Calculated properties

Crystal, Space group, Case, Method, Volume [Å³/atom], lab value
Ir2PtNi, I-4m2, +1.5% biaxial strain in the (001) plane, rMS-RPBEl, 13.6, -
AgAlS2, P3m1, +3% biaxial strain in the (0001) plane, r2SCAN, 19.2, unstrained AgAlS2 (P3m1): volume = 18.14 Å³/atom (diffraction)
In3SbS3, Cm, -, PBEsol, 30.5, -
L12 Ru3Nb, "Pm-3m, #221", +1% uniaxial deformation along [001], HSE06, 14.3, -
AlIn4P4As, "I-4m2, #119", at 1 GPa, r2SCAN, 24.8, -
Ca4LaB3O10, Cm, -, r2SCAN, 12.9, volume = 13.01 Å³/atom (diffraction)
AuKC2, "P4_2/mmc, #131", -, WC, 24.7, -
SnPb3S3Se, "R3m, #160", -, PET-MAD-S 1.6 (machine-learned potential), 27.0, -